DFT results

We ran rev-vdW-DF2 on Pr₂Te₄O₁₁ (C2/c) and found that its formation energy is -1.93 eV per atom. We ran G₀W₀@r2SCAN on spinel CdIn₂S₄ (single point on the r2SCAN geometry) and found that its theoretical band gap is 2.41 eV. As measured, it has a band gap of 2.3 eV (thiospinel, powder, UV-vis/NIR diffuse reflectance). When beta-Ga₂Se₃ is calculated with DFT (LDA), the volume is 23.5 Å³ per atom. When Ga2Se3 (Cc) is measured, the volume is 24.56 Å³/atom (diffraction). We ran PBE0 on L21 Ru₂VSi and found that its theoretical band gap is 0.67 eV. We ran BLYP on LiCa₃OsO₆ (R-3c) and found that its lattice constant a is 9.460 Å and its lattice constant c is 10.913 Å. In the lab, it shows a = 9.274, c = 10.78 Å (290 K, diffraction). When V (Im-3m) is calculated with revPBE, the lattice constant a is 3.014 Å. In the lab, it shows a = 3.032 Å (polycrystal, from Archimedes density). We ran DD-RSH-CAM with spin-orbit coupling on RbPSe₆ (Pca2₁) (r2SCAN+rVV10 optimized structure) and found that its theoretical band gap is 3.02 eV. When ZnAs2 (P21/c) is calculated with RPBE, the lattice constant a is 9.498 Å, the lattice constant b is 7.883 Å, the lattice constant c is 8.234 Å and the cell angle β is 102.53 degrees. In experiments on it, a = 9.287, b = 7.691, c = 8.01 Å (X-ray diffraction, on the paper's own axes).